## hexagonal RbNbS2 [P-6m2]
r²SCAN+rVV10 results
volume: 21 Å³ per atom

## YAlTeO6 [P-31c]
r2SCAN meta-GGA results
volume: 12 Å³ per atom

## tetragonal TaGaAl2 [I4/mmm]
GGA-PBEsol results
volume: 16 Å³ per atom

## Be5CO5 [Pmn21]
r2SCAN meta-GGA results
volume: 7 Å³ per atom

## LaTiTaO6 [P312]
r2SCAN meta-GGA results
volume: 14 Å³ per atom

## rhombohedral KNa3Ta2W2O12 [R-3m]
r2SCAN meta-GGA results
volume: 12 Å³ per atom

## rhombohedral Cs8Ga27Sb19 [R3]
r²SCAN+rVV10 results
volume: 28 Å³ per atom

## TlTiTaO5 [Pnma]
HSE06+D3 results
volume: 15 Å³ per atom

## Li4CuAgSb2 [I-42d]
r²SCAN+rVV10 results
volume: 17 Å³ per atom

## monoclinic NiV2O6 [P2_1/c]
r2SCAN meta-GGA results
volume: 10 Å³ per atom
observed: NiV2O6 (P-1): volume = 10.88 Å³/atom (diffraction)

## hexagonal SrZnOSe [P6_3mc]
rev-vdW-DF2 results
volume: 21 Å³ per atom

## hexagonal Mg3BiN [P6_3/mmc]
r²SCAN+rVV10 results
volume: 17 Å³ per atom